Simulation summary

| formula | symmetry | system | method | remark | result | observed |
|---|---|---|---|---|---|---|
| NbVMo$_2$ | Fm$\bar{3}$m | - | r2SCAN+SOC | - | density of states within about 0.2 eV of the Fermi level 0.651 states/eV per atom; mean Fermi velocity 6.797 10⁵ m/s | - |
| Al4BP4Sb | R3m | at 3 GPa | LAK | - | density of states within about 0.2 eV of the Fermi level 0.082 states/eV per atom | - |
| V2Zn5Pt | C222 | - | PBEsol | - | density of states within about 0.2 eV of the Fermi level 0.782 states/eV per atom; spin polarisation near the Fermi level 38.09 %; shear modulus (Hill average) 31.52 GPa; Young's modulus (Hill average) 87.41 GPa; largest spin moment on one atom 1.209 μB; Poisson's ratio (Hill average) 0.387 | - |
| TiTa$_2$SiC$_4$ | P3m1 | - | vdW-DF-C09 | - | density of states within about 0.2 eV of the Fermi level 0.285 states/eV per atom | - |
| B20 MnGe | - | - | LDA | - | density of states within about 0.2 eV of the Fermi level 0.481 states/eV per atom; spin polarisation near the Fermi level -26.13 %; largest spin moment on one atom 2.423 μB | ordered moment = 1.83 μB (B20 cubic, for Mn, 10 K, neutron powder diffraction) |
| Ti$_4$CN$_3$ | I4/mmm | - | HSE06 | - | density of states within about 0.2 eV of the Fermi level 0.235 states/eV per atom | - |
| MgCu$_2$VTe$_4$ | I$\bar{4}$2m | - | HSE06 | - | density of states within about 0.2 eV of the Fermi level 0.290 states/eV per atom; spin polarisation near the Fermi level 62.32 %; largest spin moment on one atom 2.049 μB | - |
| LaTi3 | P-6m2 | - | PBEsol | - | density of states within about 0.2 eV of the Fermi level 1.252 states/eV per atom; Drude plasma energy (mean over directions) 4.007 eV; Drude plasma energy (in the basal plane) 4.576 eV; Drude plasma energy (along c) 2.509 eV; resistivity times mean free path, ρλ (mean over directions) 10.61 10⁻¹⁶ Ω m²; resistivity times mean free path, ρλ (in the basal plane) 8.411 10⁻¹⁶ Ω m² | - |
| Ba$_2$WO$_4$ | I4/mmm | - | MN15-L | - | density of states within about 0.2 eV of the Fermi level 0.358 states/eV per atom | - |
| Zr$_3$S$_2$SeTe$_3$ | Cm | at 6 GPa | rVV10 | - | density of states within about 0.2 eV of the Fermi level 0.578 states/eV per atom | - |
| ZrRuSn | P-62m | on the lattice of ZrRuAl | HSE06 | - | density of states within about 0.2 eV of the Fermi level 0.402 states/eV per atom; spin polarisation near the Fermi level 14.66 %; largest spin moment on one atom 0.407 μB | - |
| Sr2Ag | Pnnm | at 2 GPa | AM05 | - | density of states within about 0.2 eV of the Fermi level 0.655 states/eV per atom | - |
| LaRhNiGa$_2$ | I$\bar{4}$m2 | - | rVV10 | - | density of states within about 0.2 eV of the Fermi level 0.762 states/eV per atom | - |
| TaVMo$_2$ | Cmmm | - | optB88-vdW | - | density of states within about 0.2 eV of the Fermi level 0.763 states/eV per atom; mean Fermi velocity 5.446 10⁵ m/s | - |
| SrPt2Al | R-3m | - | r2SCAN | - | density of states within about 0.2 eV of the Fermi level 0.359 states/eV per atom; mean Fermi velocity 6.468 10⁵ m/s; Drude plasma energy (mean over directions) 5.068 eV; Drude plasma energy (in the basal plane) 5.855 eV; Drude plasma energy (along c) 2.914 eV; resistivity times mean free path, ρλ (mean over directions) 15.59 10⁻¹⁶ Ω m² | - |
| Zr3SSeTe4 | P3m1 | - | HSE03+SOC | - | density of states within about 0.2 eV of the Fermi level 0.146 states/eV per atom | - |
| CaY$_2$AlO | P4/mmm | - | HSE12s | - | density of states within about 0.2 eV of the Fermi level 0.352 states/eV per atom; shear modulus (Hill average) 58.06 GPa; Young's modulus (Hill average) 139.7 GPa; elastic constant C11 155.4 GPa; elastic constant C12 53.06 GPa; elastic constant C13 39.03 GPa | - |
| In$_2$GaTe$_3$ | P$\bar{3}$m1 | -1% biaxial strain in the (0001) plane | HSE06 | - | density of states within about 0.2 eV of the Fermi level 0.407 states/eV per atom | - |
| Ca$_2$N$_2$H | C2/c | on the lattice of Ba2N2H | MVS | - | density of states within about 0.2 eV of the Fermi level 0.595 states/eV per atom | - |
| MoRuAu | I4mm | - | LAK | - | density of states within about 0.2 eV of the Fermi level 0.888 states/eV per atom; mean Fermi velocity 2.547 10⁵ m/s | - |
| ScTi$_5$ | P$\bar{6}$2m | on the lattice of ScHf5 | OFR2 | - | density of states within about 0.2 eV of the Fermi level 1.409 states/eV per atom | - |
| MgLaAg$_2$Hg$_2$ | P$\bar{3}$m1 | - | AM05 | - | density of states within about 0.2 eV of the Fermi level 0.640 states/eV per atom | - |
| InGaSb$_2$ | Pmm2 | - | PBEsol+SOC | - | density of states within about 0.2 eV of the Fermi level 0.384 states/eV per atom | - |
| Pt2Au3 | R-3m | -1% biaxial strain in the (0001) plane | HSE06 | - | density of states within about 0.2 eV of the Fermi level 0.341 states/eV per atom; energy relative to the unstrained cell 3.556 meV/atom; mean in-plane stress, positive in tension -3.437 GPa | - |
| Ti$_6$GaSi | Pm$\bar{3}$ | - | LDA | - | density of states within about 0.2 eV of the Fermi level 1.347 states/eV per atom | - |
| Ir$_5$Rh$_3$ | P4/mmm | - | HSE06 | - | density of states within about 0.2 eV of the Fermi level 0.747 states/eV per atom | - |
| TiWS$_2$Se$_2$ | Cm | - | HSE06 | - | density of states within about 0.2 eV of the Fermi level 0.273 states/eV per atom | - |
| SrAl$_2$Y | Fm$\bar{3}$m | - | HSE06 | - | density of states within about 0.2 eV of the Fermi level 0.442 states/eV per atom; mean Fermi velocity 6.590 10⁵ m/s; shear modulus (Hill average) 31.05 GPa; Young's modulus (Hill average) 75.85 GPa; elastic constant C11 63.02 GPa; elastic constant C12 36.52 GPa | - |
| CaBiN | Pmmn | - | mTASK | doubtful | density of states within about 0.2 eV of the Fermi level 0.101 states/eV per atom | - |
| Zn$_4$AuCu | P4/mmm | on the lattice of Pd4AuCu | r2SCAN | - | density of states within about 0.2 eV of the Fermi level 0.219 states/eV per atom; Drude plasma energy (mean over directions) 8.703 eV; Drude plasma energy (in the basal plane) 8.828 eV; Drude plasma energy (along c) 8.446 eV; resistivity times mean free path, ρλ (mean over directions) 9.193 10⁻¹⁶ Ω m²; resistivity times mean free path, ρλ (in the basal plane) 8.820 10⁻¹⁶ Ω m² | - |
| InGa$_2$AsBi$_2$ | I$\bar{4}$m2 | on the lattice of InGa2AsSb2 | PBEsol | - | density of states within about 0.2 eV of the Fermi level 0.096 states/eV per atom | - |
| InZn$_2$ | R$\bar{3}$m | - | r2SCAN | - | density of states within about 0.2 eV of the Fermi level 0.343 states/eV per atom; mean Fermi velocity 11.97 10⁵ m/s; Drude plasma energy (mean over directions) 8.215 eV; Drude plasma energy (in the basal plane) 8.588 eV; Drude plasma energy (along c) 7.412 eV; resistivity times mean free path, ρλ (mean over directions) 9.481 10⁻¹⁶ Ω m² | - |